Computed values

Q: What does HSE give for hexagonal NaBC (P63/mmc) ((0001) biaxial strain, ε = +3%)?
A: The calculated bandgap is 1.9 eV.

Task: estimate the HSEsol result for In2Al (I4/mcm).
Answer: cell volume per atom 23 Å³ per atom

Q: What does rVV10 give for rhombohedral SiCl3 (R-3) (under an applied pressure of 4 GPa)?
A: The calculated bandgap is 4.6 eV.

Q: What does r²SCAN give for monoclinic Cd3TeS2 (C2)?
A: The calculated bandgap is 0.9 eV.

Q: What does r²SCAN give for trigonal TaTiC2 (P-3m1)?
A: The mean density of states in a window of roughly ±0.4 eV centred on E_F is 0.250 states/eV per atom.

Q: What does GGA-PBEsol give for monoclinic GaIn4ScN6 (C2/m)?
A: The minimum optical phonon frequency ω_min at the Γ point (imaginary modes negative) is 63.98 cm⁻¹.

Task: estimate the PBEsol+SOC result for Ti2Ag3 (C2/m).
Answer: magnetic moment 0.5 μB per atom

Task: estimate the r²SCAN+D3(BJ) result for InS (R-3m) (-2% biaxial strain in the (0001) plane).
Answer: minimum optical phonon frequency ω_min at the Γ point (imaginary modes negative) 48.96 cm⁻¹

Task: estimate the r²SCAN result for tetragonal Rh2NbMg (P4/mmm).
Answer: minimum optical phonon frequency ω_min at the Γ point (imaginary modes negative) 107.3 cm⁻¹

Q: What does PET-OMAD-S (machine-learned potential) give for tetragonal Ru2CaBGe2 (P4/mmm)?
A: The E_form is -0.5 eV per atom.

Q: What does LDA give for monoclinic molybdenum diphosphide (C2/m)?
A: The cell volume per atom is 14 Å³ per atom.

Task: estimate the HISS result for tetragonal PdNiRh4La2B2 (I4/mmm).
Answer: minimum optical phonon frequency ω_min at the Γ point (imaginary modes negative) 69.56 cm⁻¹

Task: estimate the r²SCAN+rVV10 result for orthorhombic WOF3 (Cmcm) ((100) biaxial strain, ε = +2.4%) (remark: without LO-TO splitting).
Answer: highest Γ-point phonon frequency 790 cm⁻¹

Q: What does MACE-MPA-0 (machine-learned potential) give for orthorhombic dicopper tin trisulfide (Imm2) ((001) biaxial strain, ε = -2%)?
A: The cell volume per atom is 20 Å³ per atom.
When unstrained Cu2SnS3 (Cc) is measured, the volume is 20.06 Å³/atom (293 K, diffraction).

Q: What does v2-sregTM give for MgZnHfTiN4 (P2/m)?
A: The calculated bandgap is 0.9 eV.

Q: What does PET-OMat-S (machine-learned potential) give for tetragonal InSc8 (I4/mmm) (remark: without LO-TO splitting)?
A: The highest Γ-point phonon frequency is 203 cm⁻¹.